Simulation summary

rVV10 gives laitakarite (Bi4Se3) (R-3m) (-1.5% uniaxial strain along [1-100]) (remark: without LO-TO splitting) a highest optical phonon frequency at Γ of 154 cm^-1. MS0 predicts that HfSrF6 (R-3m) has a relative energy E_rel (reference: Fm-3m structure) of 54.13 meV atom⁻¹. DFT-HSE06 gives Al4Pt2Co (R-3m) (+1.2% biaxial strain in the (0001) plane) a N(E) within ~0.2 eV of EF of 0.134 states/eV per atom, a strain energy of 4.240 meV atom⁻¹ and a mean in-plane stress (negative in compression) of 3.826 GPa. In experiments on ZrSi2 (Cmcm), a = 3.698, b = 14.761, c = 3.665 Å (X-ray powder diffraction, on the paper's own axes). In experiments on unstrained ZrSi2 (orthorhombic, Cmcm), the density is 4.88 g/cm³ (theoretical density). DFT-r2SCAN gives ZrSi2 (Cmcm) (+1.5% uniaxial strain along [100]) a unit-cell parameter a of 3.744 angstrom, a lattice parameter b of 14.79 angstrom, a lattice parameter c of 3.655 angstrom, a crystallographic density Dx of 4.837 g cm⁻³, an avg. NN distance rNN of 2.581 angstrom and a shortest Si–X distance (X in the first shell) of 2.393 angstrom.